DFT results

compound, symmetry, system, experimental value, functional, remark, result
CrWO₆, Cmm2, shear strain of +5.4% between the [010] and [001] directions, -, GGA-PBE, -, calculated band-gap energy 0.89 eV
LaYO3, P3m1, at 10 GPa, -, GW (G0W0 from PBE), -, calculated band-gap energy 5.68 eV
rutile-type WO₂, -, -, -, LDA (VWN), -, density of states within about 0.2 eV of the Fermi energy 0.294 states/eV per atom
ZnO, -, ε_biax = -2.4% in the (0001) plane, -, GGA-PBEsol, -, out-of-plane strain normal to (0001) 2.365 %
RhHfGe, P6̄2m, ε_biax = -3% in the (0001) plane, -, r²SCAN, doubtful, strain energy per atom 26.69 meV/atom
La₃Si₂N₃O₄, Immm, ε_biax = +1.5% in the (001) plane, -, vdW-DF-cx, -, average volume per atom 11.9 Å³ per atom
willemite-II Si₃N₄, -, -, "Si3N4 (γ, spinel, Fd-3m): band gap = 5.05 eV", revPBE, -, calculated minimum direct band gap 4.325 eV
RhCo, Pm-3m, -, -, GGA-PBEsol, -, density of states within about 0.2 eV of the Fermi energy 1.556 states/eV per atom; average Fermi velocity 2.880 10⁵ m/s; electron spin polarization in an energy window around E_F -71.26 %; max. atomic spin moment m_s 2.071 μ_B
In₂GaBN₄, Pm, -, -, PET-OMat-S (machine-learned potential), -, ΔH_f -0.09 eV per atom
In₂NiCo, P4/mmm, ε_biax = -2.4% in the (001) plane, -, GGA-PBEsol, -, lattice parameter along the a axis 3.034 Å; lattice constant c 6.362 Å; crystal density 9.844 g/cm³; mean distance to the closest neighbouring atom 2.667 Å; d_min(In–first shell) 2.663 Å; longest In–neighbour distance in the first coordination sphere 2.679 Å
TiEuGe₃O₉, P6̄c2, -, -, PBE+U, -, total magnetic moment per atom 0.50 μB per atom
CuCoW₆, Pm3̄, -, -, EAM (force field), -, wavenumber of the lowest-lying optical phonon at the Brillouin zone centre (negative if imaginary) 111.4 cm-1
Ba2TiSnO6, Amm2, +2.4% uniaxial strain along [001], -, rigid-ion Morse (force field), doubtful, average volume per atom 13.6 Å³ per atom
InAu₃, Fm3̄m, -, -, LDA, -, calculated band-gap energy 0.00 eV
Sn₂PI, Pmc2₁, ε_biax = -1.5% in the (100) plane, -, r²SCAN+rVV10, -, Fermi-level density of states 0.203 states/eV per atom
AlIn₃SbAs₃, P3m1, -, -, r²SCAN, -, calculated band-gap energy 0.00 eV
Al₂AgTi, P4/mmm, -, -, LDA, -, ΔH_f -0.35 eV per atom
HfN, P63/mmc, -, -, GGA-PBE, -, Fermi-level density of states 0.284 states/eV per atom
epsilon-InSe, -, ε_biax = -2.4% in the (0001) plane, "unstrained InSe (P-6m2): a = 4.005, c = 16.64 Å (X-ray diffraction); unstrained InSe (phase not stated): density = 5.55 g/cm³", PBE+D3(BJ), -, lattice parameter along the a axis 3.941 Å; lattice constant c 16.91 Å; crystal density 5.660 g/cm³; mean distance to the closest neighbouring atom 2.640 Å; d_min(In–first shell) 2.640 Å; longest In–neighbour distance in the first coordination sphere 2.788 Å
Ti₂LaKO₆, P4/mmm, -, -, MACE-MPA-0 (machine-learned potential), -, wavenumber of the lowest-lying optical phonon at the Brillouin zone centre (negative if imaginary) -73.35 cm-1
NbSiC₂, P3m1, -, -, SevenNet-0 (machine-learned potential), -, polycrystalline shear modulus in the Voigt-Reuss-Hill approximation 65.30 GPa; E_Hill 178.4 GPa; elastic constant C11 318.4 GPa; elastic constant C12 153.6 GPa; elastic constant C13 171.2 GPa; elastic constant C33 375.1 GPa
InS, -, sheet, -, LDA, -, CBM depth below vacuum 5.05 eV
TiCa₂SiO₆, P4/mmm, +1% axial strain along [110] at fixed cross-section, -, GGA-PBEsol, doubtful, hole eff. mass (directional harmonic avg.) 1.067 m_0
Ru₁₁Mo, R32, -, -, r²SCAN+rVV10, -, density of states within about 0.4 eV of the Fermi energy 0.859 states/eV per atom